mBEEF run on Heusler FeCo2Ge (Fm-3m) finished: net moment = 1.50 μB/atom; vs experiment: saturation moment per atom = 1.425 μB (full-Heusler)
DFT (PBEsol) run on Ni3Au4 (I4/mmm), -2.4% uniaxial strain along [100] finished: net moment = 0.14 μB/atom
DFT (PBEsol) run on Nd1 O6 Ru1 Sr2 (Fm-3m, #225) (remark: doubtful) finished: net moment = 0.06 μB/atom
SOGGA run on TiAu2 (I4/mmm), +1.5% biaxial strain in the (110) plane finished: net moment = 0.10 μB/atom
hybrid DFT (HSE06) run on Co1 Cu1 Sn1 (I4mm, #107), at p = 8 GPa finished: net moment = 0.51 μB/atom
DFT (r2SCAN) run on Co5 Pd2 Pt3 (P3m1, #156) finished: net moment = 1.16 μB/atom
v2-sregTM run on Cs2NaMnH6 (P-3m1), +1.5% biaxial strain in the (0001) plane finished: net moment = 0.20 μB/atom
hybrid DFT (HSE06) run on L10 NiFe (P4/mmm, #123) finished: net moment = 1.86 μB/atom; vs experiment: Fe0.5Ni0.5 (alloy, Fm-3m): saturation moment per atom = 1.69 μB (experimental value quoted from Swartzendruber et al.)
LDA+U run on Co1 Gd1 Pb5 (P4/mmm, #123) finished: net moment = 1.08 μB/atom
HSE12 run on FeO (P63/mmc), spins up-up-down (remark: doubtful: the cells may be in different spin or electronic states, so their differences needn't come from the stated change) finished: net moment = 0.67 μB/atom
GAM run on Ni1 O4 V1 (Imma, #74) finished: net moment = 0.19 μB/atom
DFT (PBEsol) run on FePt3Pd12 (P4/mmm) finished: net moment = 0.35 μB/atom
DFT (r2SCAN) run on Te4 V5 (I4/m, #87), +2.25% [001]/[110] shear strain (remark: doubtful: the cells may be in different spin or electronic states, so their differences needn't come from the stated change) finished: net moment = 0.17 μB/atom
r2SCAN+rVV10 run on As2 Co5 Sn1 (Immm, #71) finished: net moment = 0.62 μB/atom
vdW-DF2 run on Ir1 Ni6 Pd5 (Pmm2, #25) finished: net moment = 0.46 μB/atom
DFT (PBEsol) run on O5 V4 (I4/m, #87) finished: net moment = 0.49 μB/atom
PBEsol+SOC run on Co2 In3 Ni1 (P4/mmm, #123) finished: net moment = 0.19 μB/atom
rev-vdW-DF2 run on Mo2 S1 Te7 V2 (P3m1, #156), -0.5% strain applied along the [0001] axis finished: net moment = 0.13 μB/atom
hybrid DFT (HSE06) run on Au1 Pd2 V1 (Cmcm, #63) (remark: not the ground state) finished: net moment = 0.63 μB/atom
DFT (r2SCAN) run on Mo2 Nb1 O6 Ti1 (R3, #146), at p = 5 GPa finished: net moment = 0.30 μB/atom
DFT (PBEsol) run on Ti4Ir2Co4NiPtAl4 (I-42m), +1% uniaxial strain along [001] finished: net moment = 0.18 μB/atom
DFT (r2SCAN) run on C4 Cr1 Ta1 Ti4 (P3m1, #156) finished: net moment = 0.24 μB/atom
DFT (PBEsol) run on Ag2 Mn1 S4 Si1 (I-42m, #121), ↑↑↓ spin order finished: net moment = 0.21 μB/atom
rVV10+SOC run on Hf1 Te6 V1 Zr1 (R3, #146) finished: net moment = 0.19 μB/atom